Computed values

* NaYO2 (space group R-3m): DFT (r2SCAN) mean atomic volume 13.8 Å³ per atom; vs experiment: NaYO2 (C2/c): volume 13.62 Å³/atom (diffraction)
* KBrO3 (space group R3m): r2SCAN+rVV10 computed direct gap Eg^dir 4.02 eV
* Ga2Al5Ge3Sb6 (space group Imm2): DFT (PBEsol) average linear CTE at room temperature from full quasi-harmonic PBEsol calculations 5.2 ppm/K, magnitude ratio of negative to positive mode contributions to the CTE at room temperature (PBEsol) 36 %
* SrAu2O4 (space group I41/a): DFT (r2SCAN) crystal density 9.21 g cm⁻³, energy relative to competing phases -220 meV/atom, cohesive energy 4.10 eV/atom
* Ni2Cr2S5 (space group C2/m): DFT (r2SCAN) electron effective mass m* 2.22 m₀
* NpHf4C5 (space group I4/mmm): DFT (r2SCAN) mean atomic volume 13.1 Å³ per atom
* MgGa2Te4 (space group P-42m), temperature: 300, carriers: electrons, doping: 19: strained cells' stresses (r2SCAN+rVV10) longitudinal modulus M passed to AMSET 58 GPa
* LiAu4 (space group I4/m): DFT (r2SCAN) computed VBM–CBM gap 0.00 eV
* NbFeB3 (space group Cmcm): DFT (PBEsol) crystal density 7.01 g cm⁻³, density of states at the Fermi level 0.35 per eV per atom
* KAsTe2 (space group R-3m): r2SCAN+rVV10 crystal density 4.83 g cm⁻³, energy relative to competing phases 68 meV/atom, cohesive energy 2.72 eV/atom
* ZnBe4S5 (space group I-4), temperature: 300, bands: hse06, carriers: holes, doping: 19: phonons at Γ and the response to a field (r2SCAN) AMSET input static dielectric constant ε0 7.5, effective POP energy 62 meV
* AgScTe2 (space group P3m1): HSE06+D3 total magnetic moment per atom 0.00 μB/atom
* Ni3H4 (space group Pm-3m): PBEsol, at 300 K with vibrations atomic volume at room temperature with phonon contributions (PBEsol) 6.55 Å³ per atom
* BaAg2S2 (space group I41/amd): DFT (r2SCAN) mh* along the heaviest direction 3.02 m₀, splitting between the top two valence bands at the VBM 0.00 eV, minimum interband spacing to the next-higher band over near-edge electron states 0.00 eV, closest approach in energy of the top valence band to the next lower band around the VBM 0.00 eV
* Z-phase CrNbN: r2SCAN+rVV10 bandwidth of hyperbolic dispersion 0.18 eV, C*ab 2, lightness L* 76, redness (a*) 0.00, color coordinate b* -2, plasma energy (minimum over polarisation directions) 0.90 eV
* FeNb3N3 (space group Pmma): DFT (r2SCAN) computed VBM–CBM gap 0.00 eV
* In3NbMo2S6 (space group P-62m): r2SCAN, for the best-conducting or the mean polarisation energy of the lowest-lying plasmon mode for the most conducting or the mean polarization 8.94 eV
* Rb2CaSiO4 (space group I-4): DFT-LDA formation enthalpy -2.75 eV/atom
* PtGeTe (space group P213): DFT (r2SCAN) total magnetic moment per atom 0.00 μB/atom
* 3R-WS2: DFT (r2SCAN) clamped-ion dielectric permittivity ε(∞) 10.71; vs experiment: electronic permittivity 6.8 (3R, along c, from reflectance at 0.83 um, at liquid-nitrogen temperature)
* KNaTiO3 (space group C2/c): r2SCAN+rVV10 static dielectric constant ε0 10.1
* MgAuAl2 (space group Cmcm): DFT (PBEsol) total magnetic moment per atom 0.00 μB/atom
* SrCa2PN (space group Cc): r2SCAN with spin-orbit coupling αR (CBM, r2SCAN) 0.01 eV Å, valence-band-edge valley splitting calculated with r²SCAN 0.000 meV
* LiSr4B3N6 (space group Im-3m): r2SCAN+rVV10 total magnetic moment per atom 0.00 μB/atom